r²SCAN, against HSE06's band edges predicts that Ge at the P position in zinc-blende AlP (#216) has a donor ionization energy ΔED from the conduction band edge of 1.88 eV, an acceptor ionization energy ΔEA from the valence band edge of 1.09 eV and an energy separation between the deepest defect level and the nearest band edge of 1.09 eV.

r²SCAN+rVV10 predicts that Sr(SH)Br (#186) has a ΔEf of -1.56 eV atom⁻¹.

DFT-HSE06 gives BaCu3S3 (#63) a net magnetic moment μ of 0.00 Bohr magnetons per atom.

DFT-r2SCAN predicts that G-La2Si2O7 (P21/c) has a degree of elongation of the equilibrium particle shape of 1.13, a flatness of the Wulff polyhedron of 1.41, a fractional area of the dominant set of symmetry-equivalent faces on the Wulff polyhedron of 24 %, a mean specific surface energy of the Wulff polyhedron of 1.08 J m⁻², a formation energy of a 5 nm nanoparticle of -3.358 eV atom⁻¹ and a sphericity (Wulff construction) of 0.91.

DFT-r2SCAN predicts that the (100) surface of Y2PtGe (P21/m) has a surface energy per unit area of 0.98 J m⁻².

DFT-r2SCAN gives BiSc4Se3 (#47) a calculated band gap Eg of 0.00 eV.

r²SCAN+U+rVV10 predicts that Ba3VO5 (#140) has an average volume per atom of 17.2 Å3/atom.

r²SCAN+D4 predicts that Nb2Te (#12) has a net magnetic moment μ of 0.00 Bohr magnetons per atom.

DFT-r2SCAN gives a neutral Pt vacancy in La4PtTe3 (#65) a vacancy-induced change in total magnetic moment of 0.00 μ_B.

r²SCAN+U predicts that Lu24Cu7FeO48 (P-1) has a ΔEf of -3.13 eV atom⁻¹.

the study of adsorption in HSE06+D4 (starting from r²SCAN+rVV10's structures) predicts that the (10-10) surface of CaGa2P2 (P63/mmc) has a ΔE_H* (HSE06+D4) of -0.73 eV.

DFT-r2SCAN gives TiFe48Sn15 (#42) a maximum magnetic moment on an individual atom of 2.78 μ_B, a magnetization of 1.63 T and a magnitude of the spin polarization at the Fermi level of 34 %.

DFT-HSE06 predicts that InGa3N4 (Cm) has a smallest HSE06 direct gap between the first and second conduction bands near the band edge (up to 5 eV) of 2.60 eV.

DFT-PBEsol predicts that YSc2Sb (#63) has a ΔEf of -0.69 eV atom⁻¹.

DFT-r2SCAN predicts that ScCuGe (#189) has an average volume per atom of 16.1 Å3/atom.

the study of adsorption in HSE06+D4 (starting from r²SCAN's structures) gives a (10-10)-oriented surface of WC-type ZrTe a ΔE_H* (HSE06+D4) of -1.19 eV.

r²SCAN+U predicts that GeVO2 (#12) has a bulk modulus B0 of 132 GPa.

a learned potential, on slabs that it relaxed and DFT didn't gives CuCdAlTe3 (#8) an area-weighted surface energy of the Wulff shape (MLIP-relaxed slabs, no DFT relaxation) of 0.49 J m⁻², a relative area of the predominant {hkl} family on the equilibrium crystal shape (ECS), from MLIP-optimized slabs without DFT reoptimization of 35 %, a Wulff shape flatness (MLIP-relaxed slabs, no DFT relaxation) of 1.09, a Wulff shape elongation (MLIP-relaxed slabs, no DFT relaxation) of 1.11 and a Wulff particle sphericity Ψ (surface slabs relaxed by a machine-learning force field, not DFT) of 0.92.

DFT-PBEsol predicts that a (114)-oriented surface of AgCu7P8N16 (#82) (remark: may be polar) has a surface energy per unit area of 1.62 J m⁻².

r²SCAN, harmonic gives LaNi3Cu2 (P6/mmm) a min ω_opt(Γ) (r2SCAN, < 0 if imaginary) of 51 cm⁻¹, a maximum Γ-point phonon frequency ω_max (r²SCAN, no non-analytic term correction) of 291 cm⁻¹, a lowest wavenumber of the cell-doubling phonons calculated with r2SCAN (negative if imaginary) of 37 cm⁻¹, a most negative vibrational frequency with the r2SCAN meta-GGA (0 if all frequencies are real) of 0 cm⁻¹, a highest frequency in the r²SCAN phonon dispersion of 292 cm⁻¹ and a phonon DOS centroid (r2SCAN) of 162 cm⁻¹.

DFT-HSE06 gives ZnAlSbTe (#160) a calculated band gap Eg of 2.00 eV.

r²SCAN+rVV10 gives a neutral Ag vacancy in Ag3PbS4 (#121) (Ag-rich) a formation energy of 1.19 eV.

DFT-HSE06 predicts that YBiO3 (R3c) has a calculated smallest direct gap of 4.70 eV, a calculated Eg (with SOC) of 4.15 eV, a D_calc of 7.03 g/cm^3 and a formation energy ΔEcp relative to the most competing phases of 64 meV atom⁻¹. In experiments on YBiO3 (defective fluorite-type cubic, Fm-3m), the smallest direct gap is 3.6 eV (film, spectroscopic ellipsometry and optical transmission).

r²SCAN+rVV10 predicts that HgGaSbTe (Pmn21) has a net magnetic moment μ of 0.00 Bohr magnetons per atom.